1. cubic rubidium hexabromotellurate: revTPSS volume 36.8 Å^3/atom
2. beta-uranium(VI) oxide: HSE06 volume 15.5 Å^3/atom [experimental value: UO3 (Pm-3m): volume 18.06 Å³/atom (diffraction)]